Computed values

At the r2SCAN+D3(BJ) level, In4AlP5 (space group Imm2) shows a cell volume per atom of 24 A^3/atom.

According to DFT-PBEsol, NbMo2Rh (space group Ama2) has a bulk modulus of 258 GPa.

At the DFT (LDA) level, PbSe2 (space group Pa-3) (-1.2% biaxial strain parallel to (111)) shows a strain energy of 0.611 meV atom⁻¹ and a half-trace of the in-plane stress tensor (compression negative) of -0.272 GPa.

At the optB88-vdW level, Zr4AgIn (space group P2/m) shows a DOS within ~0.4 eV of EF of 0.949 states/eV per atom.

According to DFT-HSE06, Mn2AlB2 MAB phase (+3% biaxial strain parallel to (001)) (remark: doubtful: it relaxed to a cell whose proportions differ from the given one's by over 8%) has a cell volume per atom of 11 A^3/atom. In the lab, unstrained Mn2AlB2 (Cmmm) shows a volume of 9.35 Å³/atom (diffraction).

According to DFT-PBEsol, Ta2W2Re (space group I4mm) has an elastic constant C33 of 476.0 GPa, an elastic constant C44 of 125.4 GPa, a Voigt-Reuss-Hill Poisson ratio ν_VRH of 0.302, an isotropic aggregate VP of 4.964 km s⁻¹, an isotropic aggregate VS of 2.642 km s⁻¹ and a Debye temperature from elastic constants of 347.7 K.

According to DFT-PBEsol, NaBiS2 (space group Pm) has a cell volume per atom of 23 A^3/atom.

According to MACE-MPA-0 (machine-learned potential), RuRh2Ag (space group P4/mmm) (remark: without LO-TO splitting) has a top zone-centre optical mode of 173 cm-1.

According to DFT-PBEsol, Sr2Cr3As2O2 (space group I-4m2) (under 8 GPa pressure) (remark: without LO-TO splitting) has a top zone-centre optical mode of 540 cm-1.

According to DFT (LDA), ZnSc2O (space group R3m) has a DOS within ~0.2 eV of EF of 0.757 states/eV per atom and a ⟨vF⟩ of 2.305 10⁵ m/s.

According to r2SCAN+rVV10+SOC, Tl2Pb2S3 (space group C2/m) (-2% biaxial strain parallel to (001)) has a strain energy of 5.050 meV atom⁻¹ and a half-trace of the in-plane stress tensor (compression negative) of -1.476 GPa.

At the DFT-PBEsol level, WRu3 (space group P63/mmc) shows a cell volume per atom of 14 A^3/atom.

At the r2SCAN+rVV10 level, V3S2 (space group I4/mmm) shows a cell volume per atom of 15 A^3/atom.

At the PET-OMat-S+D3(BJ) (machine-learned potential) level, ZnIn2S2Se2 (space group P1) shows an arithmetic mean of the Voigt and Reuss shear moduli of 19.39 GPa, an aggregate Young's modulus Y (VRH) of 49.52 GPa, a Voigt-Reuss-Hill Poisson ratio ν_VRH of 0.277, an isotropic aggregate VP of 3.588 km s⁻¹, an isotropic aggregate VS of 1.993 km s⁻¹ and a Debye temperature from elastic constants of 225.6 K.

According to DFT-r2SCAN, CrVO4-type GaPO4 (remark: without LO-TO splitting) has a top zone-centre optical mode of 1172 cm-1.

At the DFT-PBEsol level, BaRhSi2 (space group R-3m) shows a DOS within ~0.2 eV of EF of 0.694 states/eV per atom, a ⟨vF⟩ of 3.842 10⁵ m/s, an arithmetic mean of the Voigt and Reuss shear moduli of 37.75 GPa, an aggregate Young's modulus Y (VRH) of 99.13 GPa, an elastic constant C11 of 172.0 GPa and an elastic constant C12 of 92.78 GPa.

According to DFT (LDA), TaAg2In (space group P2/m) has a calculated bandgap of 0.0 eV.

According to DFT-r2SCAN, LiRb2TeF (space group P4/mmm) has a heat of formation of -1.7 eV/atom.

At the DFT (LDA) level, InAl3 (space group Cmmm) (remark: doubtful) shows a ⟨vF⟩ of 11.94 10⁵ m/s.

According to DFT-HSE06, In2Ga2Sb3As (space group P3m1) has a DOS within ~0.2 eV of EF of 0.037 states/eV per atom.

At the BEEF-vdW level, Pt8Ag (space group I4/mmm) shows a DOS within ~0.4 eV of EF of 1.496 states/eV per atom.

At the PET-OMAD-S (machine-learned potential) level, MgSeO4 (space group Pmn21) (remark: without LO-TO splitting) shows a top zone-centre optical mode of 924 cm-1.

At the LAK level, SnPb5Te6 (space group P-31m) shows a ΔE_mix vs. P63/mmc PbTe and P63/mmc SnTe of 1.784 meV atom⁻¹.

At the HSE12s+SOC level, cubic BaMoO3 (-3% [111] uniaxial strain) shows a DOS within ~0.2 eV of EF of 0.319 states/eV per atom, a strain energy of 7.856 meV atom⁻¹ and a σ (uniaxial, tension positive) of -6.910 GPa.